First-principles data

Task: estimate the r2SCAN+D3(BJ)-ATM result for MgSc2ZrN4 (magnesium scandium zirconium nitride) (I-42m) (remark: without LO-TO splitting).
Answer: highest optical phonon frequency at Γ 699 cm⁻¹

Task: estimate the DFT (r2SCAN) result for Si5CGe4 (I-4m2) (pressurized to 12 GPa).
Answer: lattice constant a 3.623 Å, unit-cell edge length c 25.82 Å, theoretical density 4.341 g/cm³, average nearest-neighbor distance ⟨dNN⟩ 2.203 Å, minimum distance from C to its nearest neighbors 2.027 Å and longest C bond length in the first coordination shell 2.027 Å

Task: estimate the MACE-MPA-0 (machine-learned potential) result for Ag2AuTlTiTe4 (P-42m).
Answer: mean atomic volume 34.9 Å³ per atom

Task: estimate the SevenNet-0 (machine-learned potential) result for Ga4AlP2As3 (R3m).
Answer: E_form -0.42 eV atom⁻¹

Task: estimate the DFT (r2SCAN) result for PtAu3 intermetallic (C2/m) (+1.2% biaxial strain parallel to (001)).
Answer: longest Pt bond length in the first coordination shell 2.975 Å and out-of-plane strain ε⊥ for the (001) orientation -1.849 %

Task: estimate the DFT (LDA) result for MgCo3Al2 intermetallic (P4/mmm).
Answer: E_form -0.32 eV atom⁻¹

Task: estimate the PET-OMAD-S (machine-learned potential) result for Ag2InBSe4 (I-4).
Answer: elastic stiffness c44 19.06 GPa, Poisson's ratio (Hill) 0.374, aggregate compressional wave velocity VP 3.816 km s⁻¹, speed of sound (shear waves, polycrystal) 1.709 km s⁻¹ and θD from elastic constants 202.4 K

When MgTa2O6 (P42/mnm) is measured, the volume is 11.38 Å³/atom (diffraction).
Q: What does DFT-PBEsol give for MgTa2O6 (P42/mnm)?
A: The mean atomic volume is 11.4 Å³ per atom.

Q: What does hybrid DFT (HSE06) give for CoCuTi2 (Imm2)?
A: The mean atomic volume is 13.7 Å³ per atom.

Task: estimate the DFT-PBEsol result for Lu2CrAuC (P4/mmm) (at 4 GPa).
Answer: lowest ω_opt(Γ) (< 0 if imaginary) 62.08 cm⁻¹

Task: estimate the DFT-PBEsol result for BaRhO6I (P312) (+2.25% shear deformation between [11-20] and [0001]).
Answer: ε(0) 11.2

Q: What does BEEF-vdW give for Sc3MoSn2N2 (scandium molybdenum tin nitride) (P3m1)?
A: The mean atomic volume is 16.5 Å³ per atom.

Task: estimate the HISS result for CdZnHg2STe3 (Amm2).
Answer: mh* (harmonic average over directions) 0.181 m_0 and ΔE_mix vs. Amm2 CdHg3STe3 and Amm2 CdZn3STe3 0.499 meV per atom

Q: What does DFT (LDA) give for MgYPdAg intermetallic (F-43m)?
A: The mean atomic volume is 18.8 Å³ per atom.

Task: estimate the DFT (LDA) result for SrCuGe (strontium copper germanide) (P63/mmc).
Answer: N(E) within ~0.2 eV of EF 0.794 states/eV per atom

Q: What does CAM-B3LYP give for Zr3S2Se4 (P3m1)?
A: The calculated Eg^dir is 4.231 eV.

Q: What does DFT (r2SCAN) give for ZrTiPd intermetallic (P4/nmm)?
A: The lattice constant a is 3.195 Å, the unit-cell edge length c is 10.57 Å, the theoretical density is 7.557 g/cm³, the average nearest-neighbor distance ⟨dNN⟩ is 2.786 Å, the minimum distance from Zr to its nearest neighbors is 2.923 Å and the longest Zr bond length in the first coordination shell is 3.364 Å.

Q: What does HSE06+D3(BJ) give for N4I3BrCl4 (P-1)?
A: The Hill-averaged shear modulus GH is 3.62 GPa, the Hill-averaged Young's modulus is 9.05 GPa, the highest zone-center phonon frequency of the computed cell is 2464 cm⁻¹, the ΔE_mix vs. P-1 NBrCl and P-1 NICl is 2.034 meV per atom and the Poisson's ratio (Hill) is 0.251.

Task: estimate the DFT-PBEsol result for Mg4SbPN6 (Cm).
Answer: speed of sound (shear waves, polycrystal) 4.237 km s⁻¹ and θD from elastic constants 610.7 K

Q: What does r2SCAN+rVV10 give for Ta2V2C3 (R3m)?
A: The N(E) within ~0.2 eV of EF is 0.422 states/eV per atom.

Task: estimate the DFT-PBEsol result for Cu5AgSi (P4/mmm) (on the lattice of Pd5AgSi).
Answer: ρ(300 K) 12.5 micro-ohm cm

Q: What does HSEsol give for Pt5SiAs (P4/mmm) (remark: without LO-TO splitting)?
A: The highest optical phonon frequency at Γ is 262 cm⁻¹.

Q: What does DFT (r2SCAN) give for TaNiAl intermetallic (Imma)?
A: The N(E) within ~0.2 eV of EF is 0.791 states/eV per atom.

Q: What does DFT (LDA) give for CuTiP2 (copper titanium phosphide) (P4/nmm) (fixed CuZrP2 cell)?
A: The calculated band gap is 0.00 eV.